Within Boltzmann equation in PET-MAD, on a structure that the potential relaxed and DFT didn't, tetragonal ZnBeSiO₄ in I-4 (temperature: 300) is found to have an average lattice thermal conductivity at 300 K from the Boltzmann transport equation with a machine-learned potential of 19.45 W/m·K, a MLIP-BTE lattice thermal conductivity κL in the best-conducting direction at 300 K of 21.77 W/m·K, a lowest principal lattice thermal conductivity (LTC) at 300 K from a phonon BTE calculation with a machine learning potential (MLP) of 18.29 W/m·K, a κph anisotropy ratio (max/min, 300 K, MLFF + BTE) of 1.19, a MLIP-BTE average κ_lat at 300 K with no isotope scattering of 20.36 W/m·K and a mean ratio of phonon linewidth to phonon frequency at 300 K from the Boltzmann equation with MLIP force constants of 0.96 %. Within r²SCAN+rVV10, cubic CoNiGa₂ in Fm-3m is found to have a red-green coordinate a* minus yellow-blue coordinate b* of 1.0. monoclinic TiWMoO₈ in P2₁ was studied in r²SCAN+rVV10, where its ρ equals 5.96 g/cm3, its energy above the lowest-energy combination of other phases equals 19 meV atom⁻¹ and its cohesive energy Ec equals 6.34 eV/atom. Within r²SCANh, rhombohedral PrNdW₂N₆ in R3 (remark: 4f moments left out) is found to have a magnetization M of 0.00 μB/atom. Experimentally, DyCo3B2 (P6/mmm) has a volume of 11.02 Å³/atom (diffraction). Within r2SCAN meta-GGA, hexagonal DyCo₃B₂ in P6/mmm is found to have a V/N of 10.7 Å^3/atom. Within Ziman's formula (on r²SCAN's electron-phonon coupling, with PBEsol's spin-orbit correction), rhombohedral Hf₃Al₃C₅ in R3m (spin-orbit: if heavy) is found to have a relative increase in electron-phonon resistivity with temperature at 300 K in r²SCAN (spin-orbit correction included, if any) of 0.462 % per K. cubic CaPb₃TeS₃ in Pm-3m was studied in r2SCAN meta-GGA, where its V/N equals 28.4 Å^3/atom. Within r²SCAN+rVV10, Bi8Te9 in R-3m is found to have a shear modulus G of 19 GPa and a Young's modulus of 47 GPa. Within r2SCAN meta-GGA, NiAl9 in P4/mmm is found to have a ρ of 3.33 g/cm3, an energy above the lowest-energy combination of other phases of 39 meV atom⁻¹, a cohesive energy Ec of 3.83 eV/atom and an electronic DOS g(EF) of 0.37 per eV per atom. trigonal NaLiZnTe₂ in P3m1 was studied in r2SCAN meta-GGA, where its ΔEf equals -0.92 eV/atom. monoclinic Na₄MoO₅ in P2₁/c (temperature: 300) was studied in r2SCAN meta-GGA, where its κL along the highest-κ direction at 300 K (r2SCAN, BTE) equals 2.41 W/m·K, its average lattice thermal conductivity κL at 300 K without isotope scattering (Boltzmann transport equation, r2SCAN) equals 2.16 W/m·K, its four-phonon (4ph) share of scattering among the phonons responsible for heat transport at 300 K from the Peierls–Boltzmann equation in r2SCAN equals 10.8 %, its phonon MFP at 50% of cumulative κL at 300 K from the Boltzmann transport equation with r2SCAN equals 25.9 nm, its BTE-calculated LTC along the a axis at 300 K using r2SCAN equals 1.74 W/m·K and its κph(300 K) parallel to b from the Peierls–Boltzmann equation at the r²SCAN level equals 2.37 W/m·K. Within r²SCAN+rVV10, tetragonal Ba₃TeO₆ in I4₁/a is found to have a shear modulus G of 45 GPa and a Young's modulus of 117 GPa. Within DFT-LDA, hexagonal Mg₆AgZn₃ in P6₃mc (compare: mixture) is found to have a V0 (LDA) of 18.30 Å^3/atom and a formation energy in the local density approximation of -0.099 eV/atom. orthorhombic OF₂ in Aea2 was studied in the Bethe-Salpeter equation for an X-ray absorption spectrum (on r²SCAN's bands), where its BSE absorption cross-section at the first O K-edge peak equals 10.46 Mb. tetragonal LuCo₂Si₂ in I4/mmm was studied in r2SCAN meta-GGA, where its ΔEf equals -0.75 eV/atom. rhombohedral Ba₃BiN in R-3m was studied in r²SCAN+rVV10, where its shear modulus G equals 19 GPa and its Young's modulus equals 46 GPa.